Calculated properties

| Formula | Symmetry | Method | Remark | Result | lab value |
|---|---|---|---|---|---|
| V3Mn2C4 | P-3m1 | r2SCAN | - | largest local moment 2.18 μ_B; saturation magnetization 0.60 T; Fermi-level spin polarization magnitude 25 %; lowest energy among non-FM spin configurations, referenced to FM 40 meV per magnetic atom | - |
| tetragonal Mo2TaO6 | P42nm | r²SCAN+U | - | largest local moment 1.69 μ_B; saturation magnetization 0.00 T | - |
| MnFe2B2 | Cmmm | r2SCAN | - | largest local moment 3.30 μ_B; saturation magnetization 1.77 T; Fermi-level spin polarization magnitude 67 %; lowest energy among non-FM spin configurations, referenced to FM 45 meV per magnetic atom | - |
| HfNbFe4 | F-43m | r2SCAN | - | largest local moment 2.45 μ_B; saturation magnetization 1.04 T; Fermi-level spin polarization magnitude 15 %; lowest energy among non-FM spin configurations, referenced to FM 82 meV per magnetic atom | - |
| tetragonal Al10Co3Fe7 | P4/mmm | r2SCAN | - | largest local moment 2.19 μ_B; saturation magnetization 0.00 T; Fermi-level spin polarization magnitude 0.00 %; lowest energy among non-FM spin configurations, referenced to FM -58 meV per magnetic atom | - |
| tetragonal ZnFe3La4Si4 | P-42m | r2SCAN | the magnetic order is undecided | largest local moment 2.59 μ_B; saturation magnetization 0.07 T; Fermi-level spin polarization magnitude 17 %; lowest energy among non-FM spin configurations, referenced to FM -73.6 meV per magnetic atom | - |
| trigonal CoFeMn | P-3m1 | r2SCAN | - | largest local moment 3.33 μ_B; saturation magnetization 0.00 T; Fermi-level spin polarization magnitude 0.00 %; lowest energy among non-FM spin configurations, referenced to FM -11 meV per magnetic atom | - |
| tetragonal SnPdCoSc | P4/nmm | PBEsol | - | largest local moment 0.92 μ_B; saturation magnetization 0.00 T; Fermi-level spin polarization magnitude 0.00 %; lowest energy among non-FM spin configurations, referenced to FM -15 meV per magnetic atom | - |
| cubic Sn4Mn8Nb3Ta | Pm-3m | r2SCAN | - | largest local moment 3.46 μ_B; saturation magnetization 0.96 T; Fermi-level spin polarization magnitude 34 %; lowest energy among non-FM spin configurations, referenced to FM 175 meV per magnetic atom | - |
| monoclinic W2Y2O7 | C2/m | r²SCAN+U | the magnetic order is undecided | largest local moment 1.46 μ_B; saturation magnetization 0.00 T; lowest energy among non-FM spin configurations, referenced to FM -7 meV per magnetic atom | - |
| orthorhombic MnGe2 | Pmmm | r2SCAN | - | largest local moment 3.17 μ_B; saturation magnetization 0.00 T; Fermi-level spin polarization magnitude 0.00 %; lowest energy among non-FM spin configurations, referenced to FM -115 meV per magnetic atom | - |
| rhombohedral IrCoO3 | R3c | r²SCAN+U | - | largest local moment 2.57 μ_B; saturation magnetization 0.89 T; Fermi-level spin polarization magnitude 51 %; lowest energy among non-FM spin configurations, referenced to FM 6 meV per magnetic atom | - |
| monoclinic WAlO5 | P21/c | r²SCAN+rVV10 | - | largest local moment 0.56 μ_B; saturation magnetization 0.00 T; lowest energy among non-FM spin configurations, referenced to FM -5 meV per magnetic atom | - |
| monoclinic RuTi2O6 | P21/c | r2SCAN | - | largest local moment 0.93 μ_B; saturation magnetization 0.00 T; Fermi-level spin polarization magnitude 0.00 %; lowest energy among non-FM spin configurations, referenced to FM -70 meV per magnetic atom | - |
| MnFeTe2 | Pmma | r²SCAN+rVV10 | - | largest local moment 4.29 μ_B; saturation magnetization 0.00 T; lowest energy among non-FM spin configurations, referenced to FM -149 meV per magnetic atom | - |
| tetragonal Ir2Co2LaB4 | P-4 | r2SCAN | - | largest local moment 0.59 μ_B; saturation magnetization 0.00 T; Fermi-level spin polarization magnitude 0.00 %; lowest energy among non-FM spin configurations, referenced to FM -6 meV per magnetic atom | - |
| monoclinic FeO | P2 | r²SCAN+U | - | largest local moment 3.40 μ_B; saturation magnetization 0.00 T; lowest energy among non-FM spin configurations, referenced to FM -45 meV per magnetic atom | FeO (Fm-3m): ordered moment = 4.03 μB (for Fe, for the composition Fe₀.₉₉O, at 8 K, by neutron diffraction, on a powder) |
| TiIr3O8 | P2 | r2SCAN | - | largest local moment 0.33 μ_B; saturation magnetization 0.00 T; Fermi-level spin polarization magnitude 0.00 %; lowest energy among non-FM spin configurations, referenced to FM -4 meV per magnetic atom | - |
| orthorhombic Ti4Si | Pbcm | r2SCAN | the magnetic order is undecided | largest local moment 0.45 μ_B; saturation magnetization 0.00 T; Fermi-level spin polarization magnitude 0.00 % | - |
| Mn2Sn2O5 | P63/mmc | r²SCAN+U+rVV10 | - | largest local moment 4.06 μ_B; saturation magnetization 0.00 T; Fermi-level spin polarization magnitude 0.00 %; lowest energy among non-FM spin configurations, referenced to FM -44 meV per magnetic atom | - |
| orthorhombic Ba2LuO5 | Pmn21 | r2SCAN | the magnetic order is undecided | largest local moment 0.31 μ_B; saturation magnetization 0.09 T; lowest energy among non-FM spin configurations, referenced to FM 0.0 meV per magnetic atom | - |
| tetragonal ZnMn3Ba2Ge4 | P4/nmm | r2SCAN | - | largest local moment 3.95 μ_B; saturation magnetization 0.00 T; Fermi-level spin polarization magnitude 0.00 %; lowest energy among non-FM spin configurations, referenced to FM -122 meV per magnetic atom | - |
| ScCr2Nb3N6 | P63/mcm | r2SCAN | - | largest local moment 2.41 μ_B; saturation magnetization 0.00 T; Fermi-level spin polarization magnitude 0.00 %; lowest energy among non-FM spin configurations, referenced to FM -20 meV per magnetic atom | - |
| hexagonal Mo3V5Zr4 | P-6m2 | r2SCAN | - | largest local moment 1.14 μ_B; saturation magnetization 0.07 T; Fermi-level spin polarization magnitude 22 % | - |